Simulation summary

Lu (space group P63/mmc), +1% biaxial strain in the (11-20) plane by r2SCAN → average volume per atom 29.4 Å3/atom [expt.: unstrained Lu (P63/mmc): volume 29.50 Å³/atom (diffraction)]